{"compound": "AgKO", "space_group": "I4/mmm", "method": "DFT (r2SCAN)", "mean atomic volume [A^3/atom]": 22.0, "measured": "volume 22.40 Å³/atom (diffraction)"}
{"compound": "SnSe containing 10^19.68 Tl atoms/cm³, grown at 600 °C and anion richness 1 (0 = anion-poor, 1 = anion-rich)", "method": "VASP (PBEsol)", "log₁₀ of the hole density in cm⁻³": 20.34, "acceptor ionization energy [eV]": 0.00121, "base-10 logarithm of the compensating charge per cubic centimeter": 14.75, "supersaturation expressed as a chemical potential difference [eV]": -0.513}
{"compound": "silicon–germanium containing 5% germanium and 10^18.1 boron atoms/cm³, annealed at 300 °C following growth at 650 °C in a hydrogen ambient of 10^−1 bar", "method": "VASP (PBEsol)", "remark": "an upper limit", "base-10 logarithm of the compensating charge per cubic centimeter": 12}
{"compound": "GaCu", "space_group": "C2/m", "method": "DFT (r2SCAN)", "E_form [eV atom⁻¹]": -0.10}
{"compound": "SnS, doped with 10^19.46 cm⁻³ Na and 10^19.4 cm⁻³ Pb, grown at 200 °C with anion share 1", "method": "VASP (PBEsol with hybrid band edges)", "log₁₀ of the hole density in cm⁻³": 19.46, "acceptor ionization energy [eV]": 0.00140, "log10 concentration at the solubility limit (at./cm³)": 19.28, "supersaturation expressed as a chemical potential difference [eV]": 0.0381}
{"compound": "Ni2Pt4Al2H", "space_group": "Pm", "method": "DFT (r2SCAN)", "mean atomic volume [A^3/atom]": 12.4}
{"compound": "RhPaSi3", "space_group": "I4mm", "system": "point defect H_i", "method": "DFT (r2SCAN)", "binding energy of a single interstitial H atom [eV]": -0.43, "change in cell volume induced by one extra hydrogen atom [Å^3]": 3.3, "ΔM_tot of the cell on adding one H atom [μB]": -0.68}
{"compound": "Cs3OCl", "space_group": "Pnma", "method": "hybrid DFT (HSE06)", "calculated direct band gap [eV]": 3.08}
{"compound": "SnOBr2", "space_group": "C2/m", "method": "r2SCAN+rVV10", "calculated direct band gap [eV]": 1.57}
{"compound": "HO–Si–NH–Si(O)–OCH3 dimers at −2% strain", "method": "r2SCAN ΔSCF with a full core hole", "shift of the oxygen 1s core level [eV]": -0.33, "Si 2p CLS (right atom) [eV]": 1.95}
{"compound": "Pb2AcK", "space_group": "Fm-3m", "method": "r2SCAN+rVV10", "mean atomic volume [A^3/atom]": 34.9}
{"compound": "Ga3InAs4 strained by +0.4% and capped with MgZn2CdSe4, cation layer first", "method": "DFT (PBEsol)", "barrier layer strain (absolute value) [%]": 0.540}
{"compound": "ScZr3", "space_group": "Pm-3m", "system": "(221) surface", "method": "DFT (PBE)", "work function Φ [eV]": 3.52}
{"compound": "WAl2O6", "space_group": "P-31m", "method": "r2SCAN+rVV10", "E_form [eV atom⁻¹]": -2.89}
{"compound": "MoC on a 1.8 nm/0.4 nm HfO2/SiO2 gate dielectric (3 O-plane N, 4 contact-plane Re)", "method": "VASP (PBE)", "V_GS(th) [V]": -0.0619, "log₁₀ of the gate dielectric leakage [A/cm²]": -0.639, "effective work function φ_eff [eV]": 4.13}
{"compound": "AgLaSi", "space_group": "P-62m", "method": "DFT (r2SCAN)", "mean atomic volume [A^3/atom]": 22.9}
{"compound": "SnZrS4 (001)", "space_group": "P2/m", "method": "r2SCAN+rVV10", "semilocal ionisation potential IP = E_vac − E_V [eV]": 6.60, "semilocal EA [eV]": 6.50}
{"compound": "Y2LiRbO4", "space_group": "R-3m", "method": "DFT (r2SCAN)", "calculated band gap [eV]": 4.37}
{"compound": "Ca2Zr3N4", "space_group": "R-3m", "method": "DFT (r2SCAN)", "density [g/cm³]": 5.10, "cohesive energy per atom [eV atom⁻¹]": 6.10, "DOS at the Fermi level [per eV per atom]": 0.35}
{"compound": "CuGaSe2, doped with 10^19 cm⁻³ Li, grown at 600 °C with anion share 1 and copper share 1", "method": "HSE (33% exact exchange)", "acceptor ionization energy [eV]": 0.0408}
{"compound": "Pd8SbP", "space_group": "P-4", "method": "DFT (r2SCAN)", "mean atomic volume [A^3/atom]": 15.8}
{"compound": "HfO2: monoclinic HfO2 with 1 Mg and 1 O added, in charge state +2, structure 644dd8", "method": "Our DFT code (PBEsol)", "relative energy (starting structure = 0) [eV]": -0.31}
{"compound": "niobium dioxide fluoride (NbO2F)", "space_group": "P4/mmm", "method": "r2SCAN+rVV10", "density [g/cm³]": 3.96, "cohesive energy per atom [eV atom⁻¹]": 6.29, "measured": "NbO2F (cubic, Pm-3m): density 4 g/cm³ (298 K)"}
{"compound": "LuKO2", "space_group": "R-3m", "method": "hybrid DFT (HSE06)", "calculated direct band gap [eV]": 5.45}
{"compound": "GeH2(OMe)(NH2), 200 °C", "method": "B3LYP-D3(BJ) saddle energies with OrbMol vibrations in transition-state theory and a hole-coating simulation", "log₁₀ of the saturation dose for coating the hole, in Pa·s": 3.49}
{"compound": "NiSc3C4", "space_group": "Immm", "method": "DFT (r2SCAN)", "mean atomic volume [A^3/atom]": 11.1}
{"compound": "TiSr2GeO6", "space_group": "Fm-3m", "method": "DFT (PBEsol)", "magnetization M [μB/atom]": 0.00}
{"compound": "Zn3HgS4", "space_group": "I-42m", "method": "r2SCAN+rVV10", "calculated band gap [eV]": 1.72}
{"compound": "NiPdO4", "space_group": "P2/c", "system": "(100) surface", "method": "DD-RSH-CAM, with the vacuum from r2SCAN+rVV10", "depth of the valence band maximum below the vacuum level from DD-RSH-CAM [eV]": 9.45, "depth of the DD-RSH-CAM conduction band minimum below the vacuum level [eV]": 6.50}
{"compound": "CaUCoSi6", "space_group": "P4mm", "method": "DFT (r2SCAN)", "max. atomic moment [μB]": 1.98, "μ_0M_s [T]": 0.00, "magnitude of the spin polarization at the Fermi level [%]": 0.0, "E(lowest non-FM order) − E(FM) [meV per magnetic atom]": -70}
{"compound": "Nb3NaO3", "space_group": "Pm-3m", "method": "PBEsol, harmonic", "lowest Γ-point optical phonon frequency (PBEsol, negative if imaginary) [cm-1]": 94, "PBEsol maximum zone-center phonon frequency without the nonanalytic term [cm-1]": 533, "PBEsol frequency of the softest cell-doubling mode (negative values denote imaginary modes) [cm-1]": -161, "most negative imaginary-mode wavenumber calculated with the PBEsol functional (0 if none) [cm-1]": -161, "maximum lattice vibrational frequency at the PBEsol level [cm-1]": 533}
{"compound": "CuKrI", "space_group": "P4/nmm", "method": "r2SCAN+D4", "remark": "without LO-TO splitting", "top zone-centre optical mode [cm-1]": 160}